First-principles data

TaCa₂ScO₆ (Fm3̄m), lattice parameters set to ScPb₂TaO₆ values by vdW-DF-C09 -> calculated electronic band gap 3.04 eV
V₅P₆ (Cmmm) by PBEsol -> net magnetic moment μ 0.08 μ_B/atom
FeC₄N₆ (P4₂/mnm) by SCAN+rVV10 -> harmonic mean of the directional hole effective masses 1.354 m₀
Pd₃HfTe₂Se₆ (P1) by r2SCAN -> calculated electronic band gap 0.00 eV
D022 Pt₃V by PBEsol -> net magnetic moment μ 0.12 μ_B/atom; vs measured: saturation moment per atom 0.025 μB (4.2 K, high-field magnetization to 150 kOe)
AgCa₂LiCl₆ (R3), (0001)-plane biaxial strain: +1% by r2SCAN (remark: doubtful) -> harmonic mean of the directional hole effective masses 3.928 m₀
CaPb₂B₂Se₆ (C2/m) by GLLB-SC -> harmonic mean of the directional hole effective masses 0.845 m₀
alpha-cristobalite SiO₂, applied [001]–[100] shear of +4.5% by TPSS -> conduction-band effective mass 0.57 m₀; vs measured: SiO2 (amorphous): electron mass 0.5 m_e (film, tunnelling effective mass, thermally grown thin oxide, Fowler-Nordheim tunnelling)